Simulation summary

HSE06 predicts that Ga15NbSe40 [P1] has a calculated band gap of 1.58 eV.
r²SCAN gives the (10-11) surface of MnCo3Si4 [R3] an adsorption energy of H2O by r2SCAN of -0.73 eV, an adsorption energy of NH3 by r2SCAN of -1.17 eV and an adsorption energy of H2O less that of NH3 by r2SCAN of 0.445 eV.
r2SCAN+rVV10 predicts that TlBSe3 [Cc, No. 9] has a density of 6.25 g/cm³, an energy above competing phases of -2 meV/atom and a cohesive energy of 3.64 eV/atom.
r²SCAN gives the (101) face of LaNi4O12As3 [P1, No. 1] (remark: may be polar) a surface energy of 0.70 J/m².
r²SCAN predicts that Sn2Te3O8 [Cmcm, No. 63] has a calculated band gap of 2.77 eV.
Boltzmann equation in r2SCAN+rVV10 predicts that Cu2CdSnTe2S2 [C2] (temperature: 300) has a mean lattice thermal conductivity at 300 K by the Boltzmann equation in r2SCAN of 3.93 W/(m K), a lattice thermal conductivity in its worst direction at 300 K by the Boltzmann equation in r2SCAN of 3.52 W/(m K), a ratio of the best direction's lattice thermal conductivity to the worst's at 300 K by the Boltzmann equation in r2SCAN of 1.18, a mean width of the phonons, as a share of their frequency, at 300 K by the Boltzmann equation in r2SCAN of 2.01 % and a share of the lattice thermal conductivity that is tunnelling between modes at 300 K by the Boltzmann equation in r2SCAN of 1.68 %.
r2SCAN+rVV10 predicts that the (221) face of ThB4 [P4/mbm, No. 127] has a surface energy of 2.16 J/m².
the study of a defect (r2SCAN, against HSE06's band edges, with one trapped carrier's self-interaction removed) predicts that Ga on Ti's site in BaSr3Ti4O12 [I4mm] has a defect's formation energy in mid-gap, under the growth that favours it of 0.05 eV.
r²SCAN predicts that the (131) surface of Ca5CdO6 [C2/m] (atoms: as cut) has a semilocal ionisation energy of 4.66 eV and a semilocal electron affinity of 0.79 eV.
r²SCAN gives the (131) surface of TmPt5 [Cmmm] an adsorption energy of H by r2SCAN of -0.79 eV, an adsorption energy of CO by r2SCAN of -2.073 eV and an adsorption energy of H less that of CO by r2SCAN of 1.29 eV.
r2SCAN+rVV10 predicts that BiHgO3 [R-3c] has a volume of 14.6 Å³ per atom.
HSE06 gives SrCa3Sn4O12 [Pm] a calculated least direct gap of 4.19 eV and a calculated band gap with spin-orbit coupling of 4.07 eV.
r2SCAN+rVV10 gives IrTm5Sb2 [Pbam, No. 55] (remark: 4f moments left out) a magnetic moment of 0.00 μB per atom.
r²SCAN predicts that the (201) face of RuNi2Sc8 [C2/m, No. 12] (remark: on (201), C next to Sc, H to Ni and Sc) has a barrier to splitting adsorbed CH4 in r2SCAN of 0.65 eV, a barrier to splitting gaseous CH4 in r2SCAN of 0.473 eV, an energy of CH4's fragments side by side in r2SCAN of -1.01 eV and a transition-state energy for splitting CH4 in r2SCAN of 0.47 eV.
r2SCAN+rVV10 gives the (11-22) face of ZnKP [P6_3/mmc, No. 194] a surface energy of 0.69 J/m².
r²SCAN gives Ca3Ni3Cu [Cmcm] a volume of 19.1 Å³ per atom.
r²SCAN predicts that Sb3AsTe6 [R3m, No. 160] has a volume of 32.9 Å³ per atom.
the study of doping limits (r2SCAN+rVV10, against HSE06's band edges) predicts that HgAg2GeSe2S2 [C2, No. 5] has a n-type doping limit below the conduction-band bottom of 0.12 eV and a p-type doping limit above the valence-band top of 0.36 eV.
HSE06 predicts that La2PtO4 [Cmce] has a calculated band gap of 1.95 eV.
r2SCAN+rVV10 gives the (10-10) face of PtK6Sb2 [R-3m, No. 166] (remark: may be polar) a surface energy of 0.35 J/m².
r2SCAN+rVV10 gives ZrLi2TeO6 [R3, No. 146] a volume of 10.6 Å³ per atom. When it is measured, the volume is 10.69 Å³/atom (diffraction).
HSE06 predicts that GaCd2CuS4 [Cm, No. 8] has a volume of 23.0 Å³ per atom.
r²SCAN gives the (013) face of WLu2O6 [P2/c, No. 13] (remark: with the H2O split) an adsorption energy of H2O on a metal or metalloid ion of -1.71 eV and an adsorption energy of H2O on a metal or metalloid ion less that of NH3 of -0.35 eV.
r2SCAN+rVV10 gives SrEr2O4 [Pnma] a density of 8.20 g/cm³ and an energy above competing phases of -27 meV/atom.